Computed values

SG4 gives La1 Lu3 O6 (Pmn21) (+2% biaxial (100) strain at constant perpendicular cell length) a calculated lowest direct band-gap energy E_dir of 2.465 eV. TPSSh predicts that Ag1 Cs3 K2 Sb2 (R-3m) (-4.5% (0001) biaxial strain) has a calculated band gap E_g of 1.8 eV. In the lab, RuAl (Pm-3m) shows a volume of 13.39 Å³/atom (diffraction). HSE06 predicts that ruthenium monoaluminide (RuAl) (Cmme) has an atomic volume of 14 Å^3/atom. r2SCAN-L predicts that Nb3 Si8 Ti1 (Cm) (remark: doubtful: it includes the strain energy of another functional's geometry) has a formation enthalpy of -0.3 eV/atom. TM predicts that ZrAgIn2 (P4/mmm) has a DOS near E_F (about ±0.2 eV) of 0.379 states/eV per atom and an average v_F of 5.811 10⁵ m/s. r2SCAN+rVV10 gives Sn5S2Se2Te (R3m) (+2.4% biaxial strain in the (10-10) plane, other dimensions held) (remark: doubtful: the cells may differ in a second way, such as a distortion that only some of them made, so their differences needn't come from the stated change) a calculated band gap E_g of 0.3 eV. GW (G0W0@r2SCAN) gives Ge1 S3 Zn1 (R-3) a calculated band gap E_g of 2.2 eV. r2SCAN gives F6 Na2 Pb1 Zn1 (Fm-3m) a CBM effective mass of 0.81 mₑ.